Computed values

* monoclinic bismuth disulfide (BiS2) [C2/m]: DFT-HSE06 theoretical band-gap energy 1.46 eV [expt.: BiS2 (monoclinic high-pressure phase, C2/m): band gap 1.1 eV (powder, UV-Vis-NIR spectroscopy)]
* orthorhombic NaFePtO4 [Pmc2_1]: r2SCAN+U theoretical band-gap energy 1.62 eV